| Formula | Symmetry | experimental value | Functional | Remark | Result |
|---|---|---|---|---|---|
| β-PbO₂ | - | formation enthalpy -276.65 kJ/mol (298 K) | HSE06 | - | ΔE_f -0.75 eV atom⁻¹ |
| FeB-type LaSi | - | formation enthalpy -130 kJ/mol, or -0.65 eV/atom (298 K) | r²SCAN+D4 | - | ΔE_f -0.81 eV atom⁻¹ |
| Cs2CrO4 | Pnma | volume 20.71 Å³/atom (diffraction) | optB86b-vdW | - | V/N 20.9 Å3/atom |
| filled skutterudite PrFe₄P₁₂ | - | a = 7.815 Å (filled skutterudite) | PBE0 | - | a-axis length 7.748 Å |
| rock-salt AgCl | Fm-3m | formation enthalpy -127.1 kJ/mol (chlorargyrite, 298.15 K) | SCAN | - | ΔE_f -0.61 eV atom⁻¹ |
| CaGeO₃ perovskite | No. 62 | volume 10.32 Å³/atom (diffraction) | HSE06+D3 | - | V/N 10.1 Å3/atom |
| EuMg2Sb2 | P-3m1 | volume 29.49 Å³/atom (diffraction) | RPBE | - | V/N 30.8 Å3/atom |
| IrSn₂ | No. 225 | volume 21.22 Å³/atom (diffraction) | optB86b-vdW | - | V/N 21.8 Å3/atom |
| Ce₃Pd₃Bi₄ | No. 220 | - | PBE | in its own antiferromagnetic order | magnetization M 0.00 μ_B/atom |
| 3R-CuCrO₂ | - | bulk modulus 156 GPa (3-layer polytype, powder, synchrotron XRD in diamond anvil cell) | vdW-DF2, Reuss's bound, as under hydrostatic pressure | - | compression modulus 129 GPa |
| filled skutterudite CeOs₄P₁₂ | - | - | r²SCAN+D4 | - | isotropic shear modulus 133 GPa; isotropic modulus of elasticity E 325 GPa; ν_iso 0.220; single-crystal elastic constant C11 375 GPa; single-crystal elastic constant C12 102 GPa; single-crystal elastic constant C13 102 GPa |
| cubic NaClO₃ | - | shear modulus 13.56 GPa (cubic, 298 K, Hill average of single-crystal constants, resonance), Poisson's ratio 0.277 (cubic, 298 K, Hill average of single-crystal constants, resonance), C11 50.9 GPa (cubic, single crystal), C12 21.6 GPa (77 K, ultrasonic pulse superposition) | rev-vdW-DF2 | - | isotropic shear modulus 15.6 GPa; isotropic modulus of elasticity E 39.8 GPa; ν_iso 0.273; single-crystal elastic constant C11 56.7 GPa; single-crystal elastic constant C12 15.5 GPa; single-crystal elastic constant C13 15.5 GPa |
| B2 ScAl | - | - | HSE06 | - | ΔE_f -0.47 eV atom⁻¹ |
| MgCu₂ Laves phase | - | formation enthalpy -33.9 kJ/mol (MgCu2 type (C15), 298 K) | optB88-vdW | - | ΔE_f -0.16 eV atom⁻¹ |
| rhombohedral CrBr₃ | - | saturation moment per atom 0.769 μB (rhombohedral layered, single crystal, 2 K, SQUID magnetometry) | rVV10 | - | magnetization M 0.75 μ_B/atom |
| Th₂S₃ | No. 62 | a = 10.99, b = 3.96, c = 10.85 Å (diffraction, on the paper's own axes) | HSEsol | - | a-axis length 10.754 Å; unit cell dimension b 3.896 Å; length of lattice vector c 10.777 Å |
| chalcopyrite ZnSnAs₂ | - | - | PBE0 | - | single-crystal elastic constant C33 96.5 GPa; single-crystal elastic constant C44 47.1 GPa; single-crystal elastic constant C66 46.8 GPa |
| alpha-PdSn₂ | - | volume 21.37 Å³/atom (diffraction) | PET-MAD (a learned potential that was trained on r²SCAN), at its own relaxed structure and not DFT's | - | V/N 22.0 Å3/atom |
| GdIn₃ | No. 221 | a = 4.61 Å (AuCu3 type, X-ray diffraction) | rev-vdW-DF2 | - | a-axis length 4.634 Å |
| CdI2-type TiCl2 | P-3m1 | - | RPBE | - | Ti spin moment 1.35 μ_B |
| NaLuS2 | R-3m | a = 3.891 Å (X-ray diffraction) | B3LYP | - | a-axis length 3.942 Å; length of lattice vector c 20.140 Å |
| anglesite (PbSO₄) | No. 62 | - | PBE0 | - | V/N 13.8 Å3/atom |
| cubic FeGe | - | a = 4.699 Å (cubic B20, 295 K, powder X-ray diffraction) | revPBE | - | a-axis length 4.692 Å |
| hexagonal WC | No. 187 | C33 972 GPa (single crystal), C44 328 GPa (single crystal, ultrasonic pulse-echo) | BLYP | - | single-crystal elastic constant C33 871 GPa; single-crystal elastic constant C44 261 GPa; single-crystal elastic constant C66 214 GPa |
| kieserite-type FeSO₄·H₂O | - | bulk modulus 45 GPa (high-pressure diffraction) | r2SCAN | - | compression modulus 52 GPa |
| rock-salt NaBr | Fm-3m | shear modulus 11.6 GPa, Young's modulus 29 GPa, Poisson's ratio 0.27 (single crystal, 300 K, isotropic average of handbook single-crystal elastic constants), C11 38.7 GPa (rock-salt, single crystal, 293 K), C12 9.7 GPa (rock-salt, single crystal, 293 K) | MS2 | - | isotropic shear modulus 13.8 GPa; isotropic modulus of elasticity E 34.4 GPa; ν_iso 0.252; single-crystal elastic constant C11 48.1 GPa; single-crystal elastic constant C12 10.7 GPa; single-crystal elastic constant C13 10.7 GPa |
| K₃Cr₂P₃S₁₂ | No. 14 | volume 25.68 Å³/atom (diffraction) | PBE | it relaxed far from the starting structure | V/N 29.0 Å3/atom |
| Ba₂B₁₀O₁₇ | No. 2 | - | PBE | it relaxed far from the starting structure | ΔE_f -2.58 eV atom⁻¹ |
| Sb₂O₅ | No. 15 | formation enthalpy -232 kcal/mol, or -1.44 eV/atom (298 K) | vdW-DF2 | - | ΔE_f -1.27 eV atom⁻¹ |
| PrAlO₃ | No. 167 | - | PBE+D3 | - | isotropic shear modulus 117 GPa; isotropic modulus of elasticity E 292 GPa; ν_iso 0.248; single-crystal elastic constant C11 349 GPa; single-crystal elastic constant C12 130 GPa; single-crystal elastic constant C13 93.5 GPa |
| trirutile-type NiTa₂O₆ | - | - | rVV10 | - | ΔE_f -2.57 eV atom⁻¹ |
| TmPO₄ | No. 141 | volume 11.62 Å³/atom (diffraction) | HSE06 | - | V/N 11.5 Å3/atom |